First-principles data

formula & symmetry & case & theory & remark & formation enthalpy [eV/atom] & experimental value \\
\hline
WTiHf$_2$Si$_8$ & C222, no. 21 & - & PBE & - & -0.44 & - \\
Ni$_3$PtCo$_3$Fe & Pmm2, no. 25 & - & PBEsol & - & -0.03 & - \\
GeSi$_4$C & Imm2, no. 44 & - & SevenNet-0 (machine-learned potential) & doubtful: it relaxed to a cell whose proportions differ from the given one's by over 8% & 0.19 & - \\
scheelite VLuO$_4$ & - & - & rSCAN & doubtful: it includes the strain energy of another functional's geometry & -3.28 & - \\
InGaS3 & R3c & - & r²SCAN & - & -0.69 & - \\
Ru3Ti2Al & P-3m1 & - & PBEsol & - & -0.77 & - \\
Pb$_3$SnGe$_4$ & I$\bar{4}$2m, no. 121 & - & optB88-vdW & doubtful: it includes the strain energy of another functional's geometry & 0.19 & - \\
Al4As3P & Pm-3m & - & PBE & - & -0.23 & - \\
Hf$_3$C$_2$N & Immm, no. 71 & - & AM05 & doubtful: it includes the strain energy of another functional's geometry & -1.43 & - \\
HfSiO4 & I41/amd & - & PBE & - & -3.14 & formation enthalpy -2050 kJ/mol (powder, 298 K, drop solution calorimetry) \\
WReSn$_2$S$_8$ & - & sheet & PBE & - & -0.26 & - \\
SiGe & Iba2, no. 45 & - & PET-OMat-S (machine-learned potential) & - & 0.17 & - \\